{"compound": "Cu₄GeS₄", "space_group": "P2₁/c", "method": "DFT (r2SCAN)", "mass density [g cm⁻³]": 4.83, "energy relative to competing phases [meV atom⁻¹]": 55, "cohesive energy [eV/atom]": 3.80, "observed": "density 4.789 g/cm³ (single crystal, calculated from X-ray cell)"}
{"compound": "Rb₄NaY₂TaO₈", "space_group": "Cmce", "method": "r2SCAN+rVV10", "bulk modulus K [GPa]": 86}
{"compound": "Mo₄Cr₄Mn₄Si₂₃", "space_group": "C2", "system": "(001) surface, NM calculation", "method": "DFT (r2SCAN)", "surface energy γ [J m⁻²]": 1.99}
{"compound": "Ta₂NbC₂S", "space_group": "P6₃/mmc", "system": "(0001) surface", "method": "DFT (r2SCAN)", "remark": "on (0001), next to Ta", "H₂O dissociation barrier relative to the adsorbed molecule at the r2SCAN level [eV]": 0.91, "TS energy for H₂O bond scission calculated with the r2SCAN meta-GGA [eV]": -0.57, "final-state energy for H₂O dissociation onto adjacent sites (r2SCAN) [eV]": -1.83}
{"compound": "Ti2SnB2", "space_group": "P-6m2", "system": "(0001) surface, slab: large", "method": "DFT (r2SCAN)", "E_ads(H) from r2SCAN [eV]": -1.34, "r2SCAN Ead(CH₃) [eV]": -0.80, "atomic hydrogen adsorption energy minus CH₃ adsorption energy from the r²SCAN meta-GGA [eV]": -0.54}
{"compound": "CuAlSi₂N₄", "space_group": "I4̄", "system": "(103) surface", "method": "r2SCAN+rVV10", "remark": "may be polar", "surface energy γ [J m⁻²]": 3.00}
{"compound": "LiNi₈Si₈Te₈", "space_group": "R3̄m", "method": "DFT (r2SCAN)", "net magnetization [μB per atom]": 0.00}
{"compound": "RbSrBi", "space_group": "P4/nmm", "method": "r2SCAN+rVV10", "mass density [g cm⁻³]": 4.51, "energy relative to competing phases [meV atom⁻¹]": 25, "cohesive energy [eV/atom]": 2.63}
{"compound": "Al₂N", "space_group": "R3m", "method": "DFT (r2SCAN)", "volume [Å³ per atom]": 12.9}
{"compound": "AgZn₂AlSe₃S", "space_group": "Cm", "method": "r2SCAN+rVV10", "bulk modulus K [GPa]": 68}
{"compound": "Ti17Ta3PtAu11C16", "space_group": "P3m1", "method": "DFT (r2SCAN)", "volume [Å³ per atom]": 12.8}
{"compound": "Nb4N5", "space_group": "Immm", "method": "DFT (r2SCAN)", "volume [Å³ per atom]": 10.6, "observed": "Nb4N5 (I4/m): volume 11.28 Å³/atom (diffraction)"}